DFT results

PBEsol+DMFT run on CrNi5(10-10) slab [P-62m], 3.7 Å film finished: computed electronic band gap = 0.00 eV
DFT-HSE06 run on CdHg2S2Se [Cmc21], (010) surface, 3.6 Å film finished: computed electronic band gap = 2.02 eV
DFT-HSE06 run on RuRh4Pt4 [I4/mmm] finished: computed electronic band gap = 0.00 eV
DD-RSH-CAM run on Cu3Sc2InO6 [C2/m] finished: computed electronic band gap = 3.96 eV
DFT-HSE06 run on ScAu3 [Pmmn], (100) surface, 7.2 Å film finished: computed electronic band gap = 0.00 eV
DFT-PBEsol run on ZrCo4P2 [P42/mnm] finished: computed electronic band gap = 0.00 eV
DFT-HSE06 run on ordered CdS0.25Se0.5Te0.25(100) slab [I-42m], 15.3 Å film (remark: doubtful: the cell's symmetry or starting geometry may have kept it from a lower structure) finished: computed electronic band gap = 1.02 eV
DFT-PBEsol run on CuBiSF2 [Cmcm], (100) surface, 7.7 Å film finished: computed electronic band gap = 1.99 eV
r²SCAN+D3(BJ) run on Nb4TeS7 [P3m1] finished: computed electronic band gap = 0.00 eV
HISS run on Ru2Ni2Cu3(11-20) slab [R3m], 6.4 Å film finished: computed electronic band gap = 0.00 eV
DFT-HSE06 run on Hf2CN(100) slab [P4/nmm], 4.8 Å film finished: computed electronic band gap = 0.00 eV
BLYP run on RbCrF6(11-20) slab [R-3], 7.5 Å film finished: computed electronic band gap = 0.17 eV
DFT-PBEsol run on ordered Mg0.4Hg0.6S0.8Se0.2 [I-4m2] finished: computed electronic band gap = 0.47 eV
DFT-PBEsol run on Hf2CoSn(100) slab [P21/m], 10.9 Å film finished: computed electronic band gap = 0.00 eV
HSE03 run on VSnO4(110) slab [I41md], 13.9 Å film finished: computed electronic band gap = 0.00 eV
HSE06+D3 run on ZrSe2 [P-6m2], 2D slab, 2 layers finished: computed electronic band gap = 0.60 eV [lab value: ZrSe2 (P-3m1): band gap 1.1 eV (film, doped, 1 layer, 300 K, ARPES)]
HISS run on Nb8Fe [Fmmm], (010) surface, 19.4 Å film finished: computed electronic band gap = 0.00 eV
DFT-PBEsol run on Mg6RhAg2 [P-3m1] finished: computed electronic band gap = 0.00 eV
DFT-HSE06 run on Sr5N2S2(100) slab [C2/m], 11.3 Å film finished: computed electronic band gap = 1.75 eV
HISS run on SrMgPd, (100) surface slab, about 8 Å thick finished: computed electronic band gap = 0.00 eV
DFT-r2SCAN run on ordered Mg0.25Zn0.75Se0.25Te0.75(010) slab [Cm], 10.7 Å film finished: computed electronic band gap = 2.35 eV
DFT-HSE06 run on Y2ZnAl [Fm-3m], (110) surface, 5.0 Å film finished: computed electronic band gap = 0.00 eV
DFT-HSE06 run on VNi4Al [C2/m] finished: computed electronic band gap = 0.00 eV
DFT-HSE06 run on MgRuGa [I4mm] finished: computed electronic band gap = 0.00 eV